When rhombohedral Na in R-3m is calculated with DFT (PBEsol), the density is 1.050 g/cm³, the mean distance to the nearest neighbour is 3.592 Å and the mean distance from Na to its 8 nearest neighbours is 3.615 Å. In experiments on Na (bcc, Im-3m), the density is 0.9712 g/cm³ (293 K).
We ran DFT (PBEsol) on rhombohedral Ag2Au in R-3m and found that its density is 13.64 g/cm³, its mean distance to the nearest neighbour is 2.855 Å, its lattice constant a is 2.855 Å, its lattice constant c is 21.35 Å and its mean distance from the Au site to its 12 nearest neighbours is 2.878 Å.
We ran DFT (PBEsol) on GaScN2 in P3m1 and found that its density is 4.645 g/cm³, its mean distance to the nearest neighbour is 1.984 Å, its lattice constant a is 3.358 Å, its lattice constant c is 5.224 Å and its mean distance from the Sc site to its 4 nearest neighbours is 2.056 Å.
We ran DFT (PBEsol) on trigonal RuRh in P-3m1 and found that its density is 12.61 g/cm³, its mean distance to the nearest neighbour is 2.612 Å, its lattice constant a is 2.692 Å, its lattice constant c is 8.558 Å and its mean distance from the Rh site to its 12 nearest neighbours is 2.685 Å.
We ran DFT (PBEsol) on cubic Li2AuGa in F-43m and found that its density is 8.063 g/cm³, its mean distance to the nearest neighbour is 2.657 Å, its lattice constant a is 6.137 Å and its mean distance from the Au site to its 8 nearest neighbours is 2.657 Å. In the lab, it shows a = 6.188 Å.
We ran DFT (PBEsol) on rhombohedral WMoN in R3m and found that its density is 13.75 g/cm³, its mean distance to the nearest neighbour is 2.138 Å, its lattice constant a is 2.873 Å, its lattice constant c is 14.90 Å and its mean distance from the W site to its 3 nearest neighbours is 2.138 Å.
We ran DFT (PBEsol) on BH3 in Pm-3m and found that its density is 1.048 g/cm³, its mean distance to the nearest neighbour is 1.399 Å, its lattice constant a is 2.799 Å and its mean distance from the B site to its 6 nearest neighbours is 1.399 Å. In the lab, BH3 (phase not stated) shows a density of 0.577 g/cm³ (90 K, solid).
We ran DFT (PBEsol) on orthorhombic NbWC in Pmn21 and found that its density is 12.38 g/cm³, its mean distance to the nearest neighbour is 2.122 Å, its lattice constant a is 3.033 Å, its lattice constant b is 5.347 Å, its lattice constant c is 4.777 Å and its mean distance from the Nb site to its 3 nearest neighbours is 2.166 Å.
When CaAl2Si2-type BaMg2As2 in P-3m1 is calculated with DFT (PBEsol), the density is 4.221 g/cm³, the mean distance to the nearest neighbour is 2.822 Å, the lattice constant a is 4.464 Å, the lattice constant c is 7.655 Å and the mean distance from the Mg site to its 4 nearest neighbours is 2.704 Å.
When cubic TiWRuNi in F-43m is calculated with DFT (PBEsol), the density is 11.75 g/cm³, the mean distance to the nearest neighbour is 2.619 Å, the lattice constant a is 6.049 Å and the mean distance from the Ru site to its 8 nearest neighbours is 2.619 Å.
We ran DFT (PBEsol) on Cr in Im-3m and found that its density is 7.763 g/cm³, its mean distance to the nearest neighbour is 2.436 Å, its lattice constant a is 2.812 Å and its mean distance from the Cr site to its 8 nearest neighbours is 2.436 Å. Experimentally, it has a density of 7.19 g/cm³ (wrought metal) and a = 2.885 Å (293 K, X-ray diffraction).
When tetragonal MgCd2Se3 in I-4m2 is calculated with DFT (PBEsol), the density is 4.888 g/cm³, the mean distance to the nearest neighbour is 2.604 Å, the lattice constant a is 4.286 Å, the lattice constant c is 17.98 Å and the mean distance from the Se site to its 4 nearest neighbours is 2.615 Å.
We ran DFT (PBEsol) on GaAl2AsN4 in I-42m and found that its density is 4.462 g/cm³, its mean distance to the nearest neighbour is 1.946 Å, its lattice constant a is 4.563 Å, its lattice constant c is 9.103 Å and its mean distance from the As site to its 4 nearest neighbours is 2.145 Å.
When TaVMoP3 in P-6 is calculated with DFT (PBEsol), the density is 8.218 g/cm³, the mean distance to the nearest neighbour is 2.415 Å, the lattice constant a is 5.537 Å, the lattice constant c is 3.201 Å and the mean distance from the V site to its 6 nearest neighbours is 2.386 Å.
We ran DFT (PBEsol) on Mn2B in I4/mcm and found that its density is 7.856 g/cm³, its mean distance to the nearest neighbour is 2.106 Å, its lattice constant a is 5.012 Å, its lattice constant c is 4.062 Å and its mean distance from the Mn site to its 15 nearest neighbours is 2.442 Å. In experiments on it, the density is 7.2 g/cm³ (CuAl2 type, directly measured, not X-ray, direct density measurement) and a = 5.15, c = 4.21 Å (CuAl2 type (C16)).
We ran DFT (r2SCAN) on hexagonal TaNbN2 in P-6m2 (2/2 SL) and found that its density is 11.59 g/cm³, its mean distance to the nearest neighbour is 2.223 Å, its lattice constant a is 2.944 Å, its lattice constant c is 11.53 Å, its mean distance from Ta to its 6 nearest neighbours is 2.224 Å and its mean distance from Nb to its 6 nearest neighbours is 2.233 Å.
When tetragonal CaPbSe2 in P4/mmm is calculated with DFT (PBEsol), the density is 6.216 g/cm³, the mean distance to the nearest neighbour is 3.000 Å, the mean distance from Ca to its 6 nearest neighbours is 3.002 Å and the mean distance from Pb to its 6 nearest neighbours is 3.002 Å.
When rhombohedral Au5Pd in R32 is calculated with DFT (r2SCAN), the density is 17.67 g/cm³, the mean distance to the nearest neighbour is 2.855 Å, the lattice constant a is 4.952 Å, the lattice constant c is 14.49 Å and the mean distance from the Pd site to its 12 nearest neighbours is 2.891 Å.
We ran DFT (PBEsol) on B2 RuGa and found that its density is 10.62 g/cm³, its mean distance to the nearest neighbour is 2.589 Å, its lattice constant a is 2.989 Å and its mean distance from the Ga site to its 8 nearest neighbours is 2.589 Å. When it is measured, a = 3.01 Å (CsCl type).
When TaMo3 in Fm-3m is calculated with DFT (PBEsol), the density is 12.30 g/cm³, the mean distance to the nearest neighbour is 2.739 Å, the lattice constant a is 6.326 Å, the mean distance from Mo to its 8 nearest neighbours is 2.739 Å and the mean distance from Ta to its 8 nearest neighbours is 2.739 Å.
When tetragonal RuZr3N4 in I4/mmm is calculated with DFT (PBEsol), the density is 7.898 g/cm³, the mean distance to the nearest neighbour is 2.206 Å, the lattice constant a is 4.529 Å, the lattice constant c is 8.830 Å and the mean distance from the Ru site to its 6 nearest neighbours is 2.248 Å.
When antifluorite Na2S in Fm-3m is calculated with DFT (PBEsol), the density is 1.882 g/cm³, the mean distance to the nearest neighbour is 2.817 Å, the lattice constant a is 6.506 Å and the mean distance from the S site to its 8 nearest neighbours is 2.817 Å. Experimentally, Na2S (Fm-3m) has a density of 1.856 g/cm³ (cubic, 287 K) and a = 6.537 Å.
We ran DFT (PBEsol) on tetragonal GaAlSb2 in I-42d and found that its density is 4.875 g/cm³, its mean distance to the nearest neighbour is 2.655 Å, its lattice constant a is 6.143 Å, its lattice constant c is 12.28 Å and its mean distance from the Sb site to its 4 nearest neighbours is 2.660 Å.
When rock-salt TiN is calculated with DFT (PBEsol), the density is 5.531 g/cm³, the mean distance to the nearest neighbour is 2.102 Å, the lattice constant a is 4.204 Å and the mean distance from the N site to its 6 nearest neighbours is 2.102 Å. Experiment gives TiN (Fm-3m) a density of 5.44 g/cm³ (cubic, theoretical (X-ray) density) and a = 4.234 Å (rock salt (B1), powder, X-ray diffraction).
We ran DFT (PBEsol) on trigonal Sc2O3 in P-3m1 and found that its density is 4.215 g/cm³, its mean distance to the nearest neighbour is 2.097 Å, its lattice constant a is 3.362 Å, its lattice constant c is 5.550 Å and its mean distance from the Sc site to its 7 nearest neighbours is 2.205 Å. Experimentally, Sc2O3 (Ia-3) has a density of 3.88 g/cm³.
We ran DFT (PBEsol) on cubic Zn4Te3O in P-43m and found that its density is 5.946 g/cm³, its mean distance to the nearest neighbour is 2.276 Å, its lattice constant a is 5.692 Å, its mean distance from Te to its 4 nearest neighbours is 2.624 Å and its mean distance from O to its 4 nearest neighbours is 2.067 Å.
When Zn3HgTe4 in P-43m is calculated with DFT (PBEsol), the density is 6.383 g/cm³, the mean distance to the nearest neighbour is 2.659 Å, the lattice constant a is 6.180 Å, the mean distance from Zn to its 4 nearest neighbours is 2.640 Å and the mean distance from Hg to its 4 nearest neighbours is 2.789 Å.
We ran DFT (PBEsol) on 3C-SiC ((110) in-plane biaxial strain of +2%) and found that its density is 3.114 g/cm³, its mean distance to the nearest neighbour is 1.898 Å, its shortest distance from Si to its first shell of neighbours is 1.898 Å, its longest distance from Si to its first shell of neighbours is 1.918 Å and its strain normal to the (110) plane is -0.550 %. Experimentally, unstrained SiC (cubic, F-43m) has a density of 3.2 g/cm³ (298 K).
We ran DFT (r2SCAN) on cubic K3Bi and found that its density is 3.398 g/cm³, its mean distance to the nearest neighbour is 3.727 Å, its lattice constant a is 8.607 Å and its mean distance from the Bi site to its 8 nearest neighbours is 3.727 Å. As measured, it has a = 8.805 Å (HT, BiF3 type, phase stable above 673 K). As measured, K3Bi (hexagonal, P63/mmc) has a density of 2.98 g/cm³ (calculated (X-ray) density).
We ran DFT (r2SCAN) on hexagonal NbRh in P63/mmc and found that its density is 9.146 g/cm³, its mean distance to the nearest neighbour is 2.625 Å, its lattice constant a is 3.902 Å, its lattice constant c is 5.392 Å and its mean distance from the Rh site to its 8 nearest neighbours is 2.643 Å.
We ran DFT (r2SCAN) on tetragonal MgAu in P4/nmm and found that its density is 9.995 g/cm³, its mean distance to the nearest neighbour is 2.742 Å, its lattice constant a is 3.589 Å, its lattice constant c is 5.709 Å and its mean distance from the Mg site to its 14 nearest neighbours is 3.109 Å.
We ran DFT (PBEsol) on tetragonal SnHgS2 in P-4m2 and found that its density is 5.467 g/cm³, its mean distance to the nearest neighbour is 2.617 Å, its lattice constant a is 4.305 Å, its lattice constant c is 6.283 Å and its mean distance from the Sn site to its 4 nearest neighbours is 2.771 Å.